DFT results

According to rev-vdW-DF2, PbHgSe2 (P-6m2) has a V/N of 36.1 Å3/atom. At the DFT-PBEsol level, Li2TaNbO6 (R3) (at 3 GPa) shows a V/N of 10.3 Å3/atom. At the DFT-PBE level, NiPt (Pm-3m) shows a V/N of 13.3 Å3/atom. According to PBE+D3(BJ), TiMoS2Se2 (P3m1) has a V/N of 19.0 Å3/atom. According to DFT-PBEsol, Ba2TiMoO6 (P4/mmm) (-2.4% uniaxial strain along [110]) has a V/N of 12.7 Å3/atom. According to SevenNet-l3i5 (machine-learned potential), SiC (P-6m2) has a V/N of 8.3 Å3/atom. In experiments on SiC (24-layer polytype, R3m), the volume is 10.37 Å³/atom (diffraction). According to PBE+D3(BJ), ordered W0.5Mo0.5S2 (P-6m2) (at 0.5 GPa) has a V/N of 17.2 Å3/atom. According to rigid-ion Morse (force field), Ba2ZnGe2O7 (P-421m) has a V/N of 16.8 Å3/atom. According to DFT-PBEsol, NbMo5 (Cmmm) (+2% biaxial strain in the (001) plane) has a V/N of 16.0 Å3/atom. At the SevenNet-0+D3(BJ) (machine-learned potential) level, ordered WS1.25Te0.75 (P3m1) shows a V/N of 19.9 Å3/atom. According to PET-OMat-S (machine-learned potential), SnCdTe2 (R-3m) has a V/N of 30.7 Å3/atom. At the DFT-PBE level, LaLuAl2O6 (Imm2) shows a V/N of 10.6 Å3/atom.